LiInTe2 (lithium indium ditelluride) in P-3m1, trigonal
functional: DFT-LDA
G_VRH: 15.44 GPa
Hill-averaged Young's modulus: 40.95 GPa
elastic stiffness constant C11: 70.83 GPa
elastic stiffness constant C12: 34.28 GPa
elastic stiffness constant C13: 24.24 GPa
elastic stiffness constant C33: 52.94 GPa

La3CoAl3Si2 in P-62m
functional: DFT-LDA
heat of formation: -0.59 eV per atom

Cu2GeS3SeZn in Cm, monoclinic
functional: r2SCAN meta-GGA
Se–neighbour distance averaged over the 4 closest atoms: 2.417 Å
S–neighbour distance averaged over the 4 closest atoms: 2.294 Å

BiCuSn in P63mc, hexagonal, at 4 GPa
functional: PET-MAD-S 1.6 (machine-learned potential)
min. optical phonon freq. at Γ (imag. as negative): 43.49 cm⁻¹

Br3Cu2IK6 in C2, monoclinic, on the lattice of K6Au2IBr3
functional: HSE06 hybrid DFT
calculated Eg: 2.62 eV

BaLi2Se2 in I4/mmm, tetragonal
functional: SCAN+rVV10
cell volume per atom: 22.7 Å3/atom

CuO in P42/mmc, +4.5% biaxial strain in the (100) plane
functional: DFT (PBEsol)
remark: without LO-TO splitting
highest-frequency Γ mode without LO–TO splitting: 465 cm⁻¹
experiment: unstrained CuO (monoclinic (tenorite), C2/c): highest zone-centre phonon = 625 cm⁻¹ (powder, 300 K, Raman spectroscopy)

hexagonal Fe3Sn
functional: r2SCAN meta-GGA
magnetic moment per atom: 2.00 μB/atom
experiment: saturation moment per atom = 1.7 μB (single crystal, 2 K, SQUID magnetometry)

CaCu2Ge2Sc in P-3m1, trigonal
functional: vdW-DF3-opt2
heat of formation: -0.61 eV per atom

Ca3Al2Se6 in R3
functional: r2SCAN meta-GGA
remark: doubtful
hole eff. mass (directional harmonic avg.): 2.704 mₑ

CGeSi in P3m1, trigonal, at 3 GPa
functional: r2SCAN meta-GGA
remark: without LO-TO splitting
highest-frequency Γ mode without LO–TO splitting: 758 cm⁻¹

PtTa5 in Cmmm, orthorhombic
functional: DFT (PBEsol)
cell volume per atom: 17.1 Å3/atom